trigonal In2AlSbAs2 (P3m1) | PET-OMAD-S (machine-learned potential) | elastic constant C44: 22.15 GPa
beta-silicon nitride (P6_3/m), P63 starting geometry | SevenNet-0 (machine-learned potential) | energy relative to the P63/m structure: 0.00 meV/atom
monoclinic ordered GaP0.625As0.375 (Pm) | DFT-PBE | theoretical smallest direct gap: 0.886 eV
trigonal B2PSb (P3m1) | DFT-PBE | density: 4.834 g/cm³ | mean distance to the nearest neighbour: 2.048 Å | lattice constant a: 3.464 Å | lattice constant c: 5.764 Å | mean distance from the B site to its 4 nearest neighbours: 2.138 Å
Mg4PbP2Sb2 (P4/mmm) | DFT-PBEsol | density of states within about 0.2 eV of the Fermi level: 0.600 states/eV per atom
Cu3TeS3Cl (R3m), -0.8% biaxial strain in the (10-10) plane | DFT-PBE | volume: 20.4 Å³ per atom [experiment: unstrained Cu3TeS3Cl (R3m): volume = 20.25 Å³/atom (diffraction)]
trigonal CuCd2Zn3O6 (P3m1) | PET-OMat-S (machine-learned potential) | shear modulus (Hill average): 27.72 GPa | Young's modulus (Hill average): 76.73 GPa | elastic constant C11: 144.1 GPa | elastic constant C12: 88.21 GPa | elastic constant C13: 90.13 GPa | elastic constant C33: 171.2 GPa
cubic indium monotelluride (Fm-3m), biaxially strained by +0.5% in the (001) plane | SevenNet-0 (machine-learned potential) | energy relative to the unstrained cell: 0.317 meV/atom | mean in-plane stress, positive in tension: 0.320 GPa